Simulation summary

(10-12) AcPdBi surface (space group P6_3/mmc) by r2SCAN => E_surf 0.72 J/m2
L21 Pd2HfAl by r2SCAN => density ρ 10.67 g/cm3, energy relative to competing phases -2 meV/atom, E_coh per atom 5.37 eV atom⁻¹, N(EF) 0.55 per eV per atom
Cu3Pd/Cu(111), 120 °C, 100 Pa by our DFT code (PBE) => minimum exchange energy with the second layer 0.08 eV, activation barrier for the O + H reaction 0.87 eV, activation barrier for OH + H 0.75 eV, log10 of the time to clean the surface in seconds -0.79
SiGe grown at 800 °C with 10% Ge and Ga doping of 10^19.25 cm⁻³ by HSE with exchange set by host (25% Si, 33% Ge) (remark: an upper limit) => log10(compensating charge concentration [cm^-3]) 12
RbNdO2 (space group R-3m) by HSE06 (remark: 4f levels left out) => calculated bandgap energy 4.84 eV
Ra2Rh5B4 (space group Fmmm) by r2SCAN => ΔHf -0.41 eV atom⁻¹
Pd8Sb3 (space group R-3c) by r2SCAN => mean atomic volume 16.7 Å3/atom [measured: volume = 16.37 Å³/atom (diffraction)]
VO(PO4) (space group P4/n) by r2SCAN+rVV10 => density ρ 3.41 g/cm3, energy relative to competing phases 21 meV/atom, E_coh per atom 5.70 eV atom⁻¹
Cl|Si3|H at +2% strain with 20×10¹² electrons per cm² by VASP (PBE, rigid bands) => bandgap Stark shift 23 meV
(22-1) BaBeSe2 surface (space group C2/c) by r2SCAN+rVV10 => E_surf 0.45 J/m2
GaP–AlP alloy (5% AlP) doped with Be to 10^16.6 cm⁻³ and grown at 720 °C at anion share 0.9 by VASP (PBEsol) => log10 of the hole concentration in cm⁻³ 16.59, log10(compensating charge concentration [cm^-3]) 13.86, log10 dopant solubility [cm^-3] 19.19, dopant chemical potential relative to saturation -0.836 eV
CeB2C2 (space group P4/mbm) by r2SCAN+rVV10 => density ρ 5.66 g/cm3, energy relative to competing phases -37 meV/atom, E_coh per atom 6.99 eV atom⁻¹, N(EF) 0.50 per eV per atom
+2% strained Pd3Cu/Rh/Pt(111) surface by VASP (RPBE) => d-band centroid -1.73 eV
SnRu6Mo12Se24 (space group P-1) by r2SCAN+rVV10 => mean atomic volume 21.1 Å3/atom
(103) ThRh2Ge2 surface (space group I4/mmm) by r2SCAN+rVV10 => electron work function 4.14 eV
Si: silicon with 1 In and 2 Si added, in charge state +2, structure 6fcd45 by our DFT code (PBEsol) => total energy change from the initial state -1.36 eV